First-principles data

According to GFN1-xTB (tight binding), wurtzite SiGe has a bulk modulus of 76 GPa.
According to PBE, Sn4Ge9Si3 [Cm] has a volume of 26 Å³ per atom.
At the PET-MAD-S 1.6 (machine-learned potential) level, beta-trigermanium tetranitride [P63/m, hexagonal] shows a volume of 12 Å³ per atom.
At the LDA level, Ba2TiPbO6 [Fm-3m, cubic] shows an elastic constant C44 of 89.94 GPa.
According to PET-OMat-S (machine-learned potential), TiV3O8 [Cm, monoclinic] has a volume of 12 Å³ per atom.
According to MACE-MPA-0 (machine-learned potential), AgInOSe [I212121] has an energy of formation of -0.7 eV per atom.
According to RPBE, TiVC2 [P4/mmm, tetragonal] has a density of states within about 0.2 eV of the Fermi level of 0.450 states/eV per atom and a mean Fermi velocity of 4.134 10⁵ m/s.
At the HSE06@PBE level, NaAuC2N2 [R-3] (+0.5% biaxial strain in the (0001) plane) shows a computed band gap of 2.1 eV.
According to r2SCAN, HfTaTiO6 [Imm2, orthorhombic] has a volume of 10 Å³ per atom.
According to HSE06, a 2D sheet of Mo2SeTe3 (uniaxial ΔL/L_0 = -0.5% along the in-plane direction orthogonal to a shortest lattice vector) (remark: doubtful) has an electron affinity of 3.4 eV.
According to LAK, BaPbHf2O6 [Pmm2, orthorhombic] has an energy of formation of -3.4 eV per atom.
According to PBE, GaAl4Sb5 [Cm, monoclinic] has an energy of formation of -0.2 eV per atom.
At the r²SCAN+D4 level, InGaN2 [P-4m2, tetragonal] shows a lowest optical phonon at the zone centre (negative if imaginary) of 151.2 cm⁻¹.
At the LDA level, SrCaZrMoO6 [Pmmm, orthorhombic] (lattice fixed to that of SrCaZrMnO6) shows a density of states within about 0.2 eV of the Fermi level of 0.300 states/eV per atom.
At the PBE level, a 2D sheet of Ga2TeSe (uniaxial strain of +4.5% parallel to the shortest primitive vector) shows an energy relative to the unstrained cell of 10.88 meV/atom and a uniaxial stress, positive in tension of 2.239 N/m.
At the PBEsol level, Cs6OBr4 [R-3c, rhombohedral] (under biaxial strain of -2.25% in the (10-10) plane, other dimensions fixed) shows an energy relative to the unstrained cell of 4.417 meV/atom and a mean in-plane stress, positive in tension of -0.756 GPa.
According to mBJ, SrAl2ZrO6 [I-42m] has a mean electron mass of 1.50 electron masses.
Experiment gives LuIn3 (Pm-3m) a band gap of 0 eV (a metal, no gap). According to SCAN, LuIn3 [Pm-3m, cubic] has a computed band gap of 0.0 eV.
According to MACE-MPA-0+D3(BJ) (machine-learned potential), Ga4PAs2Sb [P3m1, trigonal] (remark: without LO-TO splitting) has a top optical phonon of 362 cm⁻¹.
In the lab, CdCl2 (R-3m) shows a volume of 24.94 Å³/atom (diffraction). According to PBE+D3(BJ), CdCl2 [P-3m1] has a volume of 25 Å³ per atom.
At the HSE06 level, zinc silicon nitride [P3m1, trigonal] shows a computed band gap of 2.0 eV.
At the HSEsol level, K2SbNbO6 [P4/mmm] shows a computed smallest direct gap of 2.757 eV.
According to LDA, La2GaScO6 [R-3, rhombohedral] has a hole mass (harmonic mean over directions) of 1.293 m_e.
As measured, MgS (Fm-3m) has a volume of 17.61 Å³/atom (diffraction). At the PET-OMAD-S (machine-learned potential) level, magnesium monosulfide [P63mc, hexagonal] shows a volume of 23 Å³ per atom.
According to LDA, HfSnSe4 [P2/m] has an energy of formation of -0.8 eV per atom.
According to PBE, Ba2Hf2P3I3 [P-6m2] has a computed band gap of 0.0 eV.
At the RPBE level, BaSrTi2O6 [P4/mmm] (+1.2% uniaxial strain along [100]) (remark: doubtful) shows a hole mass (harmonic mean over directions) of 1.230 m_e.
At the PET-MAD-S 1.6 (machine-learned potential) level, RuCoAl2 [Fm-3m] shows a volume of 12 Å³ per atom.
According to optB88-vdW, Sc4In3N7 [C2/m, monoclinic] has a mean electron mass of 0.90 electron masses.
According to PBEsol, Zr6NiZn [Pm-3, cubic] (ε = +1.6% along [111], all other strain components zero) has a density of states within about 0.2 eV of the Fermi level of 1.296 states/eV per atom, an energy relative to the unstrained cell of 1.826 meV/atom and a uniaxial stress, positive in tension of 1.999 GPa.
According to PBE+U, CdCuW2O8 [P2, monoclinic] has a largest spin moment on one atom of 0.755 μB.
At the PBEsol level, Cs2LiSbI6 [Fm-3m, cubic] ((001) in-plane biaxial strain of -0.75%) shows an energy relative to the unstrained cell of 0.466 meV/atom and a mean in-plane stress, positive in tension of -0.250 GPa.